Computed values

mTASK predicts that CdI2-type HfSe2 (uniaxial strain ε = -0.5% along [11-20]) has a theoretical minimum direct energy gap of 2.363 eV. Measurements on unstrained HfSe2 (1T, P-3m1) find a smallest direct gap of 2.02 eV (reflectivity).

DFT-PBEsol gives HgMg3STe3 (Amm2) a wavenumber of the lowest-lying optical phonon at the Brillouin zone centre (negative if imaginary) of 20.95 cm^-1.

DFT-PBEsol predicts that O2SScY (P4mm) has an ε(0) of 13.7.

PET-OMat-S+D3(BJ) (machine-learned potential) gives Al3As2P (Pmm2) a G_VRH of 41.29 GPa, an E_VRH of 105.2 GPa, an isotropic Poisson ratio (VRH) of 0.275, a Vickers hardness (empirical model) of 6.234 GPa, a polycrystalline longitudinal sound velocity of 6.336 km/s and a polycrystalline transverse sound velocity of 3.531 km/s.

PET-OMAD-S (machine-learned potential) gives intermetallic Ta8Al (I4/mmm) a bulk elastic modulus of 177 GPa.

DFT-r2SCAN gives intermetallic Ti8Fe2ZnCd (I4/mmm) a volume per atom of 15.6 Å^3/atom.

DFT-HSE06 predicts that Hf2IrPtCu2Al2 (P-4m2) (remark: doubtful: it includes the strain energy of another functional's geometry) has a formation enthalpy of -0.81 eV atom⁻¹.

vdW-DF predicts that ordered Hf0.5Zr0.5Cu2 (F-43m) has a volume per atom of 15.8 Å^3/atom.

optB88-vdW predicts that Y2Mn2CoNiGe4 (C222) (remark: doubtful: it includes the strain energy of another functional's geometry) has a formation enthalpy of -0.54 eV atom⁻¹.

PBEsol+SOC predicts that intermetallic CuAg3 (Pm-3m) (remark: doubtful) has a Fermi velocity averaged over the Fermi surface of 9.762 10⁵ m/s.

DFT-r2SCAN gives the sodium copper niobium sulfide Na2CuNbS4 (I-42m) a direction-averaged hole mass m_h (harmonic mean) of 1.698 m_0.

DFT-HSE06 predicts that intermetallic ZrNbAl4 (F-43m) has a formation enthalpy of -0.48 eV atom⁻¹.